Simulation summary

r2SCAN+U+rVV10 gives triclinic TlFe(CO3)(SeO3) (space group P1, no. 1) an average volume per atom of 13.7 Å^3/atom. Experimentally, GeS2 (P21/c) has a formation enthalpy of -125 kJ/mol, or -0.431 eV per atom (at 298 K, by fluorine bomb calorimetry). HSE06+D3 gives orthorhombic GeS2 (space group Ibam, no. 72) a formation energy from the elements of -0.36 eV/atom.